GaAl₃N₂As₂ (Cmm2) by r²SCAN (remark: without LO-TO splitting) -> highest optical phonon frequency at Γ 530 cm⁻¹
CdAlGaSe₃Te (P1), +3% (100) biaxial strain by r²SCAN (remark: without LO-TO splitting) -> highest optical phonon frequency at Γ 348 cm⁻¹
SiSe₂ (Ibam), under 4 GPa pressure by SevenNet-l3i5+D3(BJ) (machine-learned potential) (remark: doubtful: it relaxed to a cell whose proportions differ from the given one's by over 8%; without LO-TO splitting) -> highest optical phonon frequency at Γ 521 cm⁻¹; vs experiment: SiSe2 (bulk chain structure of edge-sharing tetrahedra, Ibam) at ambient pressure: highest zone-centre phonon = 515 cm⁻¹ (Raman)
In₂CoNiSb₂ (R3m), -0.5% (10-10) biaxial strain by PET-OMat-S (machine-learned potential) (remark: without LO-TO splitting) -> highest optical phonon frequency at Γ 191 cm⁻¹
BaMg₂CdGa (I4mm) by GGA-PBEsol (remark: without LO-TO splitting) -> highest optical phonon frequency at Γ 220 cm⁻¹
AgHS (Aem2), -1.5% (100) biaxial strain by r²SCAN+D3(BJ) (remark: doubtful: it relaxed to a cell whose proportions differ from the given one's by over 8%; without LO-TO splitting) -> highest optical phonon frequency at Γ 2427 cm⁻¹
D022 VAl₃, -0.5% (110) biaxial strain by GGA-PBEsol (remark: without LO-TO splitting) -> highest optical phonon frequency at Γ 401 cm⁻¹
monoclinic Cu₂GeS₃ (Cc), (001)-plane biaxial strain: +1.5%, cell clamped out of plane by GGA-PBEsol (remark: without LO-TO splitting) -> highest optical phonon frequency at Γ 370 cm⁻¹
IrCuZnSn (I-4m2) by PET-OMAD-S (machine-learned potential) (remark: without LO-TO splitting) -> highest optical phonon frequency at Γ 193 cm⁻¹
tetragonal YSi₂, (110)-plane biaxial strain: +3%, cell clamped out of plane by r²SCAN (remark: without LO-TO splitting) -> highest optical phonon frequency at Γ 378 cm⁻¹
TaAl2Cu (P4/mmm) by GGA-PBEsol (remark: without LO-TO splitting) -> highest optical phonon frequency at Γ 374 cm⁻¹
Ba4PI4Br (C2/m), -1.6% biaxial strain in the (100) plane by GGA-PBEsol (remark: without LO-TO splitting) -> highest optical phonon frequency at Γ 200 cm⁻¹
Ga₂PN (P-4m2) by GGA-PBEsol (remark: without LO-TO splitting) -> highest optical phonon frequency at Γ 493 cm⁻¹
WCu₂ (P6/mmm), constrained to the TiCu₂ lattice by EAM (force field) (remark: without LO-TO splitting) -> highest optical phonon frequency at Γ 241 cm⁻¹
Si7C (Amm2), on the lattice of Ge7C by r²SCAN (remark: without LO-TO splitting) -> highest optical phonon frequency at Γ 547 cm⁻¹
SrPbSSe (P4/mmm) by PET-OMat-S (machine-learned potential) (remark: without LO-TO splitting) -> highest optical phonon frequency at Γ 177 cm⁻¹
MgSc₂GeO₆ (R3) by GGA-PBEsol (remark: without LO-TO splitting) -> highest optical phonon frequency at Γ 649 cm⁻¹
MgCd₃Te₄ (P3m1) by GGA-PBEsol (remark: without LO-TO splitting) -> highest optical phonon frequency at Γ 256 cm⁻¹
V₅Al (Cmmm), constrained to the Nb₅Al lattice by SevenNet-l3i5 (machine-learned potential) (remark: without LO-TO splitting) -> highest optical phonon frequency at Γ 213 cm⁻¹
Ag₅Cu (P4/mmm) by PET-OMAD-S (machine-learned potential) (remark: without LO-TO splitting) -> highest optical phonon frequency at Γ 201 cm⁻¹
Sn2ZnO3 (C2/m) by GGA-PBEsol (remark: without LO-TO splitting) -> highest optical phonon frequency at Γ 595 cm⁻¹
monoclinic AlNbO4 (C2/m), +2% biaxial strain in the (001) plane, other dimensions held by r²SCAN (remark: without LO-TO splitting) -> highest optical phonon frequency at Γ 911 cm⁻¹
V₂NiSi₂ (P4/mbm) by PET-OMat-S (machine-learned potential) (remark: without LO-TO splitting) -> highest optical phonon frequency at Γ 499 cm⁻¹
VNi5 (C2/m), +0.5% uniaxial strain along [001] by r²SCAN (remark: without LO-TO splitting) -> highest optical phonon frequency at Γ 284 cm⁻¹
YSi₂TaO₈ (I-4m2) by r²SCAN (remark: without LO-TO splitting) -> highest optical phonon frequency at Γ 1070 cm⁻¹
HP1-SiS₂, +1.6% axial strain in the [010] direction by rVV10 (remark: without LO-TO splitting) -> highest optical phonon frequency at Γ 568 cm⁻¹; vs experiment: unstrained SiS2 (bulk chain structure of edge-sharing tetrahedra, Ibam): highest zone-centre phonon = 630 cm⁻¹ (Raman)
SnHfS2Se2 (P3m1) by r²SCAN+rVV10 (remark: without LO-TO splitting) -> highest optical phonon frequency at Γ 335 cm⁻¹
AlB2-type CrB₂ (P6/mmm), applied [1-100]–[11-20] shear of +0.75% by HISS (remark: without LO-TO splitting) -> highest optical phonon frequency at Γ 951 cm⁻¹
PbAl2O4 (P6322) by HSE (remark: without LO-TO splitting) -> highest optical phonon frequency at Γ 1007 cm⁻¹
ZrSn₃S₇Se (R3m) by r²SCAN (remark: without LO-TO splitting) -> highest optical phonon frequency at Γ 330 cm⁻¹
Zr₄SnPN₂ (P-6m2) by MACE-MPA-0 (machine-learned potential) (remark: without LO-TO splitting) -> highest optical phonon frequency at Γ 404 cm⁻¹
Mg2In3GaO8 (R-3m), -3.6% biaxial strain in the (11-20) plane by r²SCAN (remark: without LO-TO splitting) -> highest optical phonon frequency at Γ 669 cm⁻¹